Benchmark for C7H5ONS (P21)

Volume
- calculated, r²SCAN+rVV10: 10.55 Å³/atom
- lab: 10.97 Å³/atom (165 K, diffraction)